DFT results

- Ra3Ba (P63/mmc): r2SCAN calculated electronic band gap 0.00 eV
- nitrogen oxide trifluoride (P63mc), start: r²SCAN: GW (G0W0@r2SCAN) calculated electronic band gap 11.03 eV
- CdSb2Br2 (P-3m1), no spin: rev-vdW-DF2 calculated electronic band gap 0.42 eV
- Pa4Ge3 (I-43d): r2SCAN calculated electronic band gap 0.00 eV
- BeB2Se4 (P42/m): HSE06 calculated electronic band gap 3.11 eV
- filled beta-cristobalite-type CsTaN2 (Fd-3m): HSE06 calculated electronic band gap 3.14 eV [experiment: band gap = 2.2 eV (powder, diffuse reflectance)]
- Sm3WO6(BO3) (P63): HSE06 (remark: 4f levels left out) calculated electronic band gap 4.88 eV
- GaF3 (Pm-3m): HSE06 calculated electronic band gap 7.10 eV [experiment: GaF3 (R-3c): band gap = 9.8 eV]
- Ni5GaSb (P4/mmm): r2SCAN calculated electronic band gap 0.00 eV
- Ni3TlN (Pm-3m): PBEsol calculated electronic band gap 0.00 eV
- BaGe7P12 (R-3): HSE06 calculated electronic band gap 1.62 eV [experiment: band gap = 1.6 eV (powder, diffuse reflectance)]
- NaLi(BF4)2 (I-4m2): r2SCAN calculated electronic band gap 9.59 eV
- KLaCd2O4 (P-3m1): HSE06 calculated electronic band gap 2.58 eV
- Cs2AgSbCl6 double perovskite (Fm-3m): HSE06 calculated electronic band gap 2.15 eV
- GeSiAs2Se2 (Pnna): HSE06 calculated electronic band gap 2.34 eV
- KNa5Te3 (I-4m2): G0W0 with spin-orbit coupling calculated electronic band gap 3.70 eV
- K2WO4 (C2/m): HSE06 calculated electronic band gap 6.28 eV
- NaI (Fm-3m): DD-RSH-CAM with spin-orbit coupling calculated electronic band gap 5.86 eV [experiment: band gap = 5.8 eV]
- dipotassium trimolybdate (C2/c): HSE06 calculated electronic band gap 4.82 eV
- LiWN2 (P63/mmc): vdW-DF3-opt2 calculated electronic band gap 0.00 eV
- SrPdAs (P213): r2SCAN+rVV10 calculated electronic band gap 0.00 eV
- Cu4TiSe4 (P-43m): DD-r2SCANH with spin-orbit coupling calculated electronic band gap 2.05 eV [experiment: smallest direct gap = 1.35 eV (cubic, Cu-disordered, powder, UV-Vis spectrophotometry)]
- Li4BeN2 (Immm): HSE06 calculated electronic band gap 1.69 eV
- BiCdO2I (Cmcm): HSE06 calculated electronic band gap 2.45 eV [experiment: BiCdO2I (alloy, I4/mmm): band gap = 2.52 eV (nanostructure, optical absorption edge)]